{"compound": "cristobalite-type BAsO4", "space_group": "I-4", "method": "GW (G0W0 from r2SCAN)", "calculated energy band gap [eV]": 8.3}
{"compound": "tetragonal Co3In2Ta", "space_group": "P4/mmm", "method": "r2SCAN", "calculated energy band gap [eV]": 0.0}
{"compound": "monoclinic Gd2MgO6Ti", "space_group": "P2_1/c", "method": "HSE06", "calculated energy band gap [eV]": 5.0}
{"compound": "tetragonal FeMgMnO4", "space_group": "P4_122", "method": "r2SCAN+U", "calculated energy band gap [eV]": 0.9}
{"compound": "orthorhombic Cu3FeHf4", "space_group": "Pmmm", "method": "r2SCAN", "calculated energy band gap [eV]": 0.0}
{"compound": "rhombohedral Ag3Mn3S8Ti", "space_group": "R-3m", "method": "HSE06", "calculated energy band gap [eV]": 0.0}
{"compound": "trigonal AsI6MgTl", "space_group": "P312", "method": "r2SCAN+rVV10", "calculated energy band gap [eV]": 2.1}
{"compound": "BiCuOTe", "space_group": "P4/nmm", "method": "HSE06", "calculated energy band gap [eV]": 0.4, "experiment": "band gap 0.4 eV (approximate value)"}
{"compound": "monoclinic Al4AmGd3O12", "space_group": "Pm", "method": "HSE06", "calculated energy band gap [eV]": 3.3}
{"compound": "monoclinic BiO6PuSr2", "space_group": "C2/m", "method": "HSE06", "calculated energy band gap [eV]": 2.4}
{"compound": "Ba2LaIr3O12", "space_group": "R-3m", "method": "HSE06", "calculated energy band gap [eV]": 0.0}
{"compound": "PdTcO5", "space_group": "P1", "method": "HSE06", "calculated energy band gap [eV]": 2.3}
{"compound": "In2CrZr2S6", "space_group": "C2/m", "method": "r2SCAN", "calculated energy band gap [eV]": 0.1}
{"compound": "triclinic C16H14N4O5", "space_group": "P-1", "method": "HSE06", "calculated energy band gap [eV]": 3.4}
{"compound": "double perovskite tricalcium tungstate", "method": "HSE06", "calculated energy band gap [eV]": 4.7, "experiment": "band gap 3.6 eV (powder, diffuse reflectance)"}
{"compound": "tetragonal BaCu2O2", "space_group": "I4_1/amd", "method": "HSE06", "calculated energy band gap [eV]": 2.6}
{"compound": "AuSbAs2", "space_group": "C2/m", "method": "r2SCAN", "calculated energy band gap [eV]": 0.0}
{"compound": "trigonal IrO6SrTe", "space_group": "P312", "method": "HSE06", "calculated energy band gap [eV]": 1.8}
{"compound": "rhombohedral Ba3In4O9", "space_group": "R32", "method": "HSE06", "calculated energy band gap [eV]": 3.1}
{"compound": "AgScS2", "space_group": "R3m", "method": "HSE06", "calculated energy band gap [eV]": 2.2}
{"compound": "cubic O12Sr4TaTi3", "space_group": "Im-3m", "method": "HSE06", "calculated energy band gap [eV]": 0.0}
{"compound": "cubic ordered In0.25Al0.75P", "space_group": "P-43m", "method": "GW (G0W0 from r2SCAN)", "calculated energy band gap [eV]": 2.7}
{"compound": "Ba3Au8Ga3", "space_group": "C2/m", "method": "r2SCAN", "calculated energy band gap [eV]": 0.0}
{"compound": "cubic MnTe4Zn3", "space_group": "P-43m", "method": "HSE06", "calculated energy band gap [eV]": 2.3}